Calculated properties

compound  symmetry  case  theory  remark  result  experiment
HfNb3Ru2Zn2  I4mm  -  LDA  -  density of states within about 0.4 eV of the Fermi level 0.811 states/eV per atom  -
ZnTeO4  P2/c  on the lattice of ZnWO4  mBJ  -  calculated band gap 2.43 eV  -
CsLi2Sb  Fm-3m  -  r2SCAN  -  volume 28.4 Å³ per atom  -
yttrium oxybromide  P4/nmm, no. 129  -  PBEsol  -  static permittivity 13.1  -
Cs3NaMoWO8  P3m1, no. 156  +1% (0001) biaxial strain  PET-MAD-S 1.6 (machine-learned potential)  -  volume 20.9 Å³ per atom  -
SrPdP  I41md  -  PBEsol  without LO-TO splitting  top optical phonon 314 cm⁻¹  -
Al5P2As2Sb  R3m, no. 160  -  PET-OMAD-S (machine-learned potential)  -  energy of formation -0.39 eV per atom  -
Co-Mn-Fe compound Co4Mn3Fe  Im-3m, no. 229  -  SCAN+rVV10  -  volume 11.2 Å³ per atom  -
rubidium potassium gold arsenide (RbKAuAs)  P21/m, no. 11  -  PET-OMAD-S (machine-learned potential)  -  volume 30.2 Å³ per atom  -
KLiSe  P4/nmm  -  PBEsol  -  bulk modulus 27 GPa  -
zincblende mercury sulfide  -  uniaxial strain ε = -0.5% along [001]  r2SCAN  -  density 7.420 g/cm³; mean distance to the nearest neighbour 2.567 Å; shortest distance from Hg to its first shell of neighbours 2.567 Å; longest distance from Hg to its first shell of neighbours 2.567 Å; mean transverse strain 0.223 %  unstrained HgS (β (black), F-43m): density = 7.73 g/cm³ (powder)
Ba-Ca-Sn compound BaCa3Sn8  R32, no. 155  -  r2SCAN  -  energy of formation -0.38 eV per atom  -
Sc2AsO2  I4/mmm, no. 139  -  r2SCAN  -  density of states within about 0.2 eV of the Fermi level 0.127 states/eV per atom; shear modulus (Hill average) 28.13 GPa; Young's modulus (Hill average) 76.95 GPa; elastic constant C11 185.8 GPa; elastic constant C12 99.70 GPa; elastic constant C13 35.80 GPa  -
SrCaMg4P2As2  Cm, no. 8  -  PBEsol  doubtful  mean electron mass 0.37 electron masses  -
WVSiGe3  Cm  -  LAK  -  density of states within about 0.2 eV of the Fermi level 0.339 states/eV per atom  -
hexagonal magnesium diboride  -  uniaxial strain ε = -1.5% along [11-20]  PET-OMAD-S (machine-learned potential)  without LO-TO splitting  top optical phonon 740 cm⁻¹  -
TeSbI  P3m1, no. 156  -  r2SCAN+D3(BJ)  -  calculated smallest direct gap 1.053 eV  -
calcium copper sulfide (CaCu2S2)  P-3m1, no. 164  -  PET-MAD-S 1.6 (machine-learned potential)  -  volume 17.2 Å³ per atom  -
potassium lanthanum sulfide  R-3m, no. 166  uniaxial strain ε = -1.5% along [1-100]  PET-OMat-S (machine-learned potential)  -  lowest optical phonon at the zone centre (negative if imaginary) 86.96 cm⁻¹  -
Co-Cu-Ag-Al compound Co4CuAgAl4  Pm, no. 6  -  HSE06  doubtful: the cell isn't fully relaxed  energy of formation -0.13 eV per atom  -
GaAl2BAs4  P3m1, no. 156  -  LDA  without LO-TO splitting  top optical phonon 624 cm⁻¹  -
SrPbSO6  P312, no. 149  -  WC  -  calculated band gap 1.32 eV  -
indium monosulfide  Pnnm, no. 58  +1.6% (001) biaxial strain  PBEsol+D3(BJ)  doubtful: the result may owe much to the strain of another method's geometry  calculated smallest direct gap 1.625 eV  unstrained InS (orthorhombic, Pnnm): smallest direct gap = 2.58 eV (single crystal, 10 K, optical absorption)
Sn3S2Se4  Cm, no. 8  +1.5% (001) biaxial strain  r2SCAN+D3(BJ)  -  volume 25.7 Å³ per atom  -